| formula | space group | functional | result | measured |
|---|---|---|---|---|
| TeCl4 (tellurium tetrachloride) | C2/c | rVV10 | lattice constant a 16.747 Å; lattice constant b 10.440 Å; lattice constant c 14.948 Å; cell angle β 116.79 degrees | - |
| K2CuGa3Se6 | C2/c | r2SCANh | energy of formation -1.0 eV per atom | - |
| Th3P4-type La3S4 | - | BEEF-vdW | elastic constant C33 108 GPa; elastic constant C44 27.0 GPa; elastic constant C66 27.0 GPa | - |
| HfPtSn | F-43m | r2SCAN+D3 | lattice constant a 6.319 Å | a = 6.31 Å (diffraction) |